DFT results

We ran PET-OMat-S (machine-learned potential) on MnPt4Zn (space group P4/mmm) (remark: not the ground state) and found that its K0 is 177 GPa.
We ran SCAN on AgHgF₃ (space group No. 221) and found that its mean atomic volume is 17.7 Å³/atom.
We ran AM05 on LaCuN₃ (space group No. 166) (using the LaCuO₃ cell parameters) and found that its electronic density of states near the Fermi level (within about 0.4 eV) is 0.698 states/eV per atom.
When Sc2O3 (space group Pbca) (+3.6% biaxial strain in the (100) plane) is calculated with DFT-HSE06, the a is 5.182 angstrom, the lattice parameter b is 5.751 angstrom, the unit-cell parameter c is 16.02 angstrom, the mass density is 3.837 g/cc, the mean nearest-neighbour distance is 2.058 angstrom and the shortest O–neighbor distance in the first coordination shell is 2.049 angstrom. In experiments on unstrained Sc2O3 (Ia-3), the density is 3.864 g/cm³ (powder, given as specific gravity).
We ran DFT-HSE06 on CoIn₂ (space group No. 70) (uniaxially strained by -0.75% along [001]) and found that its mean atomic volume is 17.8 Å³/atom. Measurements on unstrained CoIn2 (Fddd) find a volume of 18.46 Å³/atom (diffraction).
We ran DFT-r2SCAN on La₄Pd₃Rh (space group No. 2) (under biaxial strain of -2% in the (001) plane) and found that its a is 7.309 angstrom, its lattice parameter b is 7.324 angstrom, its unit-cell parameter c is 8.101 angstrom, its mass density is 8.194 g/cc, its mean nearest-neighbour distance is 2.941 angstrom and its shortest La–neighbor distance in the first coordination shell is 2.923 angstrom.
We ran DFT-r2SCAN on Cs₄MgCdGe₂ (space group No. 12) (using the Cs₄MgCdPb₂ cell parameters) and found that its G_Hill is 2.71 GPa, its aggregate Young's modulus Y (VRH) is 7.04 GPa, its Poisson's ratio νH in the Hill approximation is 0.299, its longitudinal sound speed in the polycrystalline material is 1.647 km s⁻¹ and its transverse acoustic velocity vT in polycrystalline form is 0.881 km s⁻¹.
When Ba₄PtNi (space group No. 12) is calculated with DFT-PBEsol, the ΔHf is -0.27 eV atom⁻¹.
When Sb₄Te₃ (space group No. 166) (uniaxially strained by -1.5% along [112̄0]) is calculated with N12, the mean atomic volume is 31.7 Å³/atom.
We ran DFT-PBEsol on IrMn₃Ag₂ (space group No. 6) (under biaxial strain of -3% in the (001) plane) and found that its electronic density of states near the Fermi level (within about 0.2 eV) is 0.659 states/eV per atom, its spin polarization near the Fermi level is -4.33 %, its highest spin magnetic moment among all atomic sites is 3.599 μ_B, its total energy per atom referenced to zero strain is 12.05 meV/atom and its avg. in-plane stress (+ = tension) is -3.848 GPa.
When Ca2Pd3As (space group R-3m) is calculated with DFT (LDA) (remark: doubtful: it includes the strain energy of another functional's geometry), the ΔHf is -0.82 eV atom⁻¹.
When C₆H₈N₂O₂ (space group No. 14) (P = 0.5 GPa) is calculated with r2SCAN+D3(BJ), the mean atomic volume is 8.2 Å³/atom. When C6H8N2O2 (P21/c) at ambient pressure is measured, the volume is 8.64 Å³/atom (173 K, diffraction).
When B20 MnSi (space group No. 198) (uniaxially strained by +0.5% along [001]) is calculated with MACE-MPA-0 (machine-learned potential), the total energy per atom referenced to zero strain is 0.278 meV/atom and the σ (uniaxial, tension positive) is 1.510 GPa.
When Bi2O2S (space group Pnnm) (+1.5% biaxial strain in the (100) plane) is calculated with DFT-HSE06, the computed E_gap is 1.70 eV.
When UCu₂Si₂ (space group No. 129) is calculated with DFT-r2SCAN, the electronic density of states near the Fermi level (within about 0.2 eV) is 0.676 states/eV per atom, the spin polarization near the Fermi level is 53.68 % and the highest spin magnetic moment among all atomic sites is 2.290 μ_B. Measurements on UCu2Si2 (I4/mmm) find an ordered moment of 2 μB (for U, neutron powder diffraction).
We ran DFT-r2SCAN on Al₆PAs₂Sb₃ (space group No. 8) (remark: doubtful) and found that its effective mass of electrons is 0.35 m0.
We ran r2SCAN+SOC on Ti₂TaC (space group No. 194) (P = 10 GPa) and found that its computed E_gap is 0.00 eV.
We ran DFT-PBEsol on W₅Rh (space group No. 123) and found that its softest optical mode frequency at q = 0 (negative if unstable) is 89.23 1/cm.
We ran SevenNet-0 (machine-learned potential) on Tl₂Li₂SeTe (space group No. 99) and found that its C44 is 1.86 GPa and its Poisson's ratio νH in the Hill approximation is 0.415.
When Be₃HgS₄ (space group No. 215) is calculated with DFT-HSE06, the K0 is 87 GPa.
When ordered Ge₀.₇₅Si₀.₂₅C (space group No. 187) (uniaxially strained by +2% along [112̄0]) is calculated with GW (G0W0@r2SCAN), the computed minimum vertical band gap is 2.094 eV.
When La₂W (space group No. 139) is calculated with r2SCAN+SOC, the electronic density of states near the Fermi level (within about 0.2 eV) is 1.167 states/eV per atom and the avg. Fermi velocity vF is 3.081 10⁵ m/s.
We ran DFT (LDA) on CdAs₂ (space group No. 98) and found that its strong-absorption onset (α = 10 μm⁻¹) is 1.430 eV, its R(589 nm) is 50.78 %, its n at 589 nm is 4.977, its optical constant k at λ = 589 nm is 2.173, its n at 193 nm is 1.116 and its optical constant k at λ = 193 nm is 2.233.
When Lu2Cr2C3 (space group C2/m) (+1.6% biaxial strain in the (100) plane) is calculated with DFT-r2SCAN, the total energy per atom referenced to zero strain is 4.669 meV/atom and the avg. in-plane stress (+ = tension) is 3.804 GPa.
We ran DFT-r2SCAN on NaAgMnTe₂ (space group No. 8) (P = 1.5 GPa) and found that its net spin moment is 0.00 μB/atom.
We ran AM05 on SrMg₂Sb₂O₈ (space group No. 147) and found that its ΔHf is -1.89 eV atom⁻¹.
When KS₃ (space group No. 5) is calculated with DFT-r2SCAN, the ΔHf is -0.61 eV atom⁻¹.
We ran DFT-PBEsol on SrMnNiGe2 (space group F222) (F222 order) (remark: doubtful) and found that its ΔHf is -0.41 eV atom⁻¹.
When Ga4P3Bi (space group I-42m) is calculated with GLLB-SC, the effective mass of electrons is 0.07 m0.
We ran PET-OMat-S (machine-learned potential) on B₄P₃As (space group No. 121) (remark: without LO-TO splitting) and found that its highest-frequency Γ mode without LO–TO splitting is 783 1/cm.
When CaRhFeAsP (space group No. 44) is calculated with DFT-HSE06, the electronic density of states near the Fermi level (within about 0.2 eV) is 0.286 states/eV per atom.
We ran SCAN0 on BaGe₃Te₄ (space group No. 6) and found that its computed E_gap is 1.70 eV.